Simulation summary

crystal	space group	system	theory	remark	result	experiment
Cr5Cu	Cmmm	-	SG4	-	computed band gap 0.00 eV	-
Ba1 Hf3 Se8 Sr1	Cm	-	PBEsol	without LO-TO splitting	top optical phonon 212 cm⁻¹	-
HfZrO4	I-4m2	-	r²SCAN	doubtful: two programs disagree under PBEsol	mean lattice thermal conductivity at 300 K 15.65 W/(m K); lattice thermal conductivity across the c axis at 300 K 19.45 W/(m K); lattice thermal conductivity along the c axis at 300 K 8.047 W/(m K); mean lattice thermal conductivity at 300 K with a single isotope of each element 15.77 W/(m K)	-
TiVN	P4/nmm	-	HSE06	-	lowest optical phonon at the zone centre (negative if imaginary) 201.1 cm⁻¹	-
Cs2 F4 Sr1	I4/mmm	ε<sub>biax</sub> = +0.5% in the (001) plane	HSE06	-	lowest optical phonon at the zone centre (negative if imaginary) 22.79 cm⁻¹	-
Ca1 Cu4 P2	R-3m	-	SOGGA	-	density of states within about 0.2 eV of the Fermi level 0.216 states/eV per atom	-
cubic TiS<sub>2</sub>	-	-	PBEsol	-	volume 18.5 Å³ per atom	TiS2 (C2/m): volume = 39.12 Å³/atom (diffraction)
InGa2AsSb2	I-4m2	-	PET-MAD-S 1.6 (machine-learned potential)	-	elastic constant C44 35.53 GPa; Poisson's ratio (Hill average) 0.266; Vickers hardness (empirical estimate) 4.184 GPa; longitudinal speed of sound in a polycrystal 3.966 km/s; transverse speed of sound in a polycrystal 2.240 km/s; elastic Debye temperature 242.3 K	-
Cr3 Rb3 S4 Se2	P1	-	LDA	doubtful: it includes the strain energy of another functional's geometry	energy of formation -0.94 eV per atom	-
TiAgCu	I4mm	on the lattice of ZrAgCu	HSE06	-	lowest optical phonon at the zone centre (negative if imaginary) 113.2 cm⁻¹	-
Cu1 La1 Te1	P-6m2	with the lattice vectors of LaPdTe	AM05+SOC	-	density of states within about 0.2 eV of the Fermi level 0.248 states/eV per atom; mean Fermi velocity 3.371 10⁵ m/s	-
Pd2 Pt1	Cmcm	with the lattice vectors of PtNi<sub>2</sub>	EAM (force field)	-	lowest optical phonon at the zone centre (negative if imaginary) 135.6 cm⁻¹	-
Cd1 Hg2 Mg1 Te4	I-4	-	SG4	-	hole mass (harmonic mean over directions) 0.110 m_e	-
TaRhPt	Imm2	-	PBEsol+DMFT	-	computed band gap 0.00 eV	-
Al1 Cu1 I4	I-4	-	LDA	doubtful	mean electron mass 0.67 electron masses	-
Li1 Na1 Nb2 O6	Pmm2	-	PBEsol	without LO-TO splitting	top optical phonon 850 cm⁻¹	-